Al6(BO3)5F3 (P63/m): calculated and measured properties

Volume
- expt.: 8.94 Å³/atom (diffraction)
- calculated, DFT (r2SCAN): 8.94 Å³/atom

Density
- expt.: 3.28 g/cm³ (jeremejevite, single crystal)
- calculated, DFT (r2SCAN): 3.29 g/cm³